DFT results

[r2SCAN] orthorhombic WNbRbO6 [P212121], without spin polarization: formation energy = -2.62 eV per atom
[HSE06] monoclinic CdSb2S3Br2 [C2/m]: calculated band gap = 2.14 eV
[r2SCAN] tetragonal Sn3RhBa [I4mm]: share of sunlight that a flat surface absorbs = 41 %, plasmonic quality −ε1/ε2 at 633 nm = 0.00, reflectance at 633 nm = 48 %, transmittance of daylight through a film 10 nm thick = 29 %, contrast of the reflectance between polarisations at 633 nm = 3 points, mean ε2 of the transitions between bands from 800 to 2500 nm = 40.0
[HSE06] B4SeS3 [R-3m]: calculated band gap = 2.85 eV
[PBE] tetragonal In2Zn2La [I4/mmm], compare: elements: volume in PBE = 23.12 Å³ per atom, formation energy in PBE = -0.412 eV per atom
[r2SCAN+rVV10] tetragonal InKTe2 [I4/mcm]: lowest optical vibration at Γ = 52 cm⁻¹, top vibration frequency = 190 cm⁻¹
[r2SCAN] monoclinic CoCuSmCaO6 [Cm]: density = 6.40 g/cm³, energy above competing phases = 52 meV/atom
[HSE06] double perovskite cesium sodium bismuth chloride: calculated band gap = 4.68 eV [experiment: optical gap = 3.1 eV (powder, diffuse reflectance)]
[PBEsol] cubic GaPd2Mg [Fm-3m], wavelength: 633, thickness: 10: yellowness b* = 24, chroma C* = 26, share of sunlight that a flat surface absorbs = 28 %, transmittance of daylight through a film 10 nm thick = 58 %, width of the hyperbolic range of photon energy = 0.00 eV, contrast of the reflectance between polarisations at 633 nm = 0 points
[r2SCAN] tetragonal Y2S [P4/nmm]: formation energy = -1.50 eV per atom
[r2SCAN] LuHg8Ga [R-3m]: net magnetic moment = 0.00 μB per atom
[r2SCAN+rVV10] TlCrSe2 [P-3m1]: calculated band gap = 0.00 eV